Crystal	Space group	System	Functional	Remark	Calculated electronic band gap [eV]	experimental value
KNiF3	I4/mcm	-	DFT-PBEsol	not the ground state	0.44	KNiF3 (cubic perovskite, Pm-3m): band gap = 6.2 eV (approximate value)
Cd2Mg	#12	(001)-plane biaxial strain: -1%	DFT-PBEsol	-	0.00	-
Bi2CdGa2	#65	same cell size and shape as CdAl2Bi2	DFT (LDA)	-	0.00	-
LiTa2O5	Pnma	-	DFT (r2SCAN)	doubtful: a missing or small moment may come from starting with too little spin, or none	0.00	-
Ge5N8Si	#166	-3.6% uniaxial deformation along [1-100]	DFT-PBEsol	-	1.76	-
HfPSbW	#44	(001)-plane biaxial strain: -1.2%	DFT-PBE	-	0.00	-
AlInSb2	#160	-	DFT-PBE	-	0.16	-
FO2Ta	#131	(100)-plane biaxial strain: -0.8%	HSE06@PBE	-	3.96	unstrained FO2Ta (Pm-3m): optical gap = 4.1 eV (powder, diffuse reflectance)
CuInSe2	Fdd2	-	PBE+D3(BJ)+U	-	0.00	CuInSe2 (chalcopyrite, I-42d): band gap = 1.04 eV (single crystal, 300 K, spectroscopic ellipsometry)
AlAs2In2P	#8	+1.6% uniaxial deformation along [010]	vdW-DF	-	1.06	-
LaYAl2O6	I-42m	+1.6% uniaxial strain along [100]	HSE06@PBE	-	5.50	-
ZrIr2	Fd-3m	-	DFT-PBE	-	0.00	band gap = 0 eV (a metal, no gap)
GeSi	#156	-	revPBE	-	0.20	Si0.5Ge0.5 (alloy, amorphous): optical gap = 1.45 eV (film, hydrogenated a-Si,Ge:H, about 50 at.% Ge, glow discharge, Tauc plot)
B2LiNaO4	#5	-	LAK	-	7.55	-
BiS2	#12	(001)-plane biaxial strain: +2%	HSE06@PBE	-	1.58	BiS2 (monoclinic high-pressure phase, C2/m): band gap = 1.1 eV (powder, UV-Vis-NIR spectroscopy)
cubic perovskite O3SnSr	-	same cell size and shape as BaSnO3	DFT-PBE	-	0.33	O3SnSr (Pnma): optical gap = 3.88 eV (298 K, direct allowed transition, undoped, UV-visible absorption)